1. lithium zinc thiophosphate (LiZnPS4) [I-4, no. 82], at 2 GPa: GGA-PBE change in volume -5.804 %
2. Li3SbNi2O6 [C2/c, no. 15], ε_biax = +1.5% in the (100) plane: GGA-PBE largest spin moment on one atom 1.535 μB, energy relative to the unstrained cell 3.437 meV/atom, mean in-plane stress, positive in tension 3.979 GPa [observed: Li3SbNi2O6 (C2/m): ordered moment 1.62 μB (for Ni, at a low temperature, by neutron diffraction, on a powder)]
3. Mo2Ag2Cu [I4mm, no. 107]: EAM (force field) (remark: doubtful: it relaxed to a cell whose proportions differ from the given one's by over 8%) volume 16.4 Å³/atom
4. FePtPdNi [Pmmm], +1% biaxial strain in the (001) plane: GGA-PBE magnetic moment 1.17 μB/atom
5. tetragonal K2SnBr6 [P4/mnc]: PBE+D3 volume 33.8 Å³/atom
6. Cs2ClBr [P4/mmm, no. 123], ε_biax = -1.5% in the (001) plane: PBEsol+D3(BJ) hole mass (harmonic mean over directions) 0.928 m_e, energy relative to the unstrained cell 2.239 meV/atom, mean in-plane stress, positive in tension -0.655 GPa
7. Cu5In3 [P-6m2]: SevenNet-0 (machine-learned potential) volume 16.4 Å³/atom
8. Cu2AlGaO4 [P-3m1, no. 164]: GW (G0W0@PBE) theoretical band gap 2.56 eV [observed: CuAl0.5Ga0.5O2 (alloy, R-3m): band gap 2.84 eV (optical absorption)]
9. Ge5S8Se2 [P-3m1, no. 164]: PBE+D3(BJ) density of states within about 0.4 eV of the Fermi level 0.135 states/eV per atom
10. Mn3Sn2Ge3As6 [I-4, no. 82]: GGA-PBE formation energy 0.07 eV/atom
11. Lu3NiGa5 [P-62m, no. 189], under uniaxial strain of -0.5% in the [0001] direction: MACE-MPA-0 (machine-learned potential) energy relative to the unstrained cell 0.159 meV/atom, uniaxial stress, positive in tension -0.557 GPa
12. potassium trifluoroargentate(II) (KAgF3) [I4/mcm, no. 140]: GGA-PBE density 4.013 g/cm³, mean distance to the nearest neighbour 2.357 Å, lattice constant a 6.207 Å, lattice constant c 8.763 Å, mean distance from the K site to its 12 nearest neighbours 3.102 Å
13. wurtzite AlN [P63mc]: GGA-PBE density 3.197 g/cm³, mean distance to the nearest neighbour 1.903 Å, lattice constant a 3.130 Å, lattice constant c 5.018 Å, mean distance from the N site to its 4 nearest neighbours 1.906 Å [observed: density 3.255 g/cm³ (hexagonal, 298 K), a = 3.111, c = 4.974 Å (hexagonal, ceramic, after sintering at 4.95 GPa and 1700 C, X-ray diffraction)]
14. Zn4SSe2Te [P3m1, no. 156]: Stillinger-Weber (force field) bulk modulus 85 GPa
15. Cu2InGaO4 [P-3m1, no. 164]: GGA-PBEsol (remark: without LO-TO splitting) highest zone-center phonon 725 cm-1
16. TaMoC2 [P4/mmm, no. 123]: SevenNet-0 (machine-learned potential) shear modulus (Hill average) 66.16 GPa, Young's modulus (Hill average) 184.9 GPa, elastic constant C11 368.4 GPa, elastic constant C12 278.8 GPa, elastic constant C13 229.9 GPa, elastic constant C33 494.2 GPa
17. SiSn [Cm, no. 8], ε_biax = -1% in the (010) plane: GGA-PBEsol volume 26.4 Å³/atom
18. WMo [Cmme, no. 67]: r²SCAN volume 15.8 Å³/atom
19. TiVO4 [I-4m2]: SevenNet-l3i5 (machine-learned potential) lowest optical phonon at the zone centre (negative if imaginary) 20.00 cm⁻¹
20. Cs2CoO2 [I4/mmm, no. 139]: GGA-PBEsol density 4.646 g/cm³, mean distance to the nearest neighbour 2.247 Å, lattice constant a 4.300 Å, lattice constant c 13.79 Å, mean distance from the Co site to its 2 nearest neighbours 1.705 Å
21. SnC4Si [P3m1, no. 156]: GGA-PBEsol density of states within about 0.4 eV of the Fermi level 0.215 states/eV per atom
22. Ga2TeSe [R3m, no. 160], at 8 GPa: HSEsol theoretical smallest direct gap 1.158 eV [observed: GaTe0.5Se0.5 (alloy, monoclinic, C2/m): band gap 1.8 eV (nanostructure, photoluminescence)]
23. Fe2P-type barium chloride: LAK hole mass (harmonic mean over directions) 1.204 m_e
24. tin carbide (SnC) [P6_3mc, no. 186]: WC theoretical smallest direct gap 0.781 eV